DFT-LDA predicts that C6Al2Cl10N2S4 in P-1 (at 1 GPa) has an electron effective mass of 1.36 m_e.

MACE-MPA-0 (machine-learned potential) gives Ni6Fe6CoMn3 in I4mm, No. 107 (under uniaxial strain of +3% in the [001] direction) a strain-induced change in total energy of 4.569 meV/atom and an axial stress under uniaxial loading (tensile positive) of 4.360 GPa.

RPA@r2SCAN predicts that AgKO2 in C2/m, No. 12 has a formation energy from the elements of -0.7 eV atom⁻¹.

HSE06 hybrid DFT predicts that Al3Ti2In2Sb7 in R3m, No. 160 has a maximum local spin moment of 1.133 μB.

r2SCAN+rVV10 predicts that Al5PSb4 in R3m, No. 160 (+1.5% (0001) biaxial strain) has an electron effective mass of 0.17 m_e.

GGA-PBEsol predicts that MnFe3Pd3Ni in Pmm2 has a net magnetic moment μ of 1.7 μB per atom.

TASK predicts that Mg6Cd2S5Te3 in P3m1, No. 156 ((0001) in-plane biaxial strain of +1%, no out-of-plane cell relaxation) has a hole effective mass (harmonic mean over directions) of 0.425 m_e.

r2SCAN meta-GGA predicts that pyrite-type GeN2 in Pa-3 (-3% uniaxial strain along [111], other dimensions held) (remark: doubtful) has a hole effective mass (harmonic mean over directions) of 0.492 m_e.

PBEsol+D3(BJ) gives Bi in Pnma, No. 62 (initially P21/m) a calculated band gap of 0.0 eV. In experiments on Bi (phase not stated), the band gap is 0.8 eV (monolayer, planar honeycomb bonded to SiC(0001), topologically nontrivial gap).

GGA-PBEsol predicts that GaAuSc in P-62m, No. 189 has a N(E) within ~0.2 eV of EF of 0.269 states/eV per atom, a Voigt–Reuss–Hill shear modulus of 62.02 GPa, an E_Hill of 158.2 GPa, a c11 of 209.1 GPa, a c12 of 76.05 GPa and a c13 of 88.37 GPa.

HSE06+D3(BJ) gives Pt2Hf2S6TeSe in P1, No. 1 a calculated band gap of 0.8 eV.

GGA-PBEsol predicts that CaC2 in I4/mmm, No. 139 (under 6 GPa pressure) has an average volume per atom of 14 Å^3/atom. As measured, CaC2 (P-1) at ambient pressure has a volume of 16.32 Å³/atom (diffraction).

HSE06 hybrid DFT gives Zn12Cr in Im-3, No. 204 (remark: not the ground state; doubtful) an average volume per atom of 16 Å^3/atom.

PET-OMat-S (machine-learned potential) gives Tl2MgSe4 in P-42m, No. 111 a B0 of 24 GPa.

r2SCAN meta-GGA predicts that Ag4TiMg in Cmmm, No. 65 has a N(E) within ~0.2 eV of EF of 0.443 states/eV per atom.

r2SCAN meta-GGA predicts that Na4CsCl5 in Immm, No. 71 (remark: doubtful) has a hole effective mass (harmonic mean over directions) of 1.073 m_e.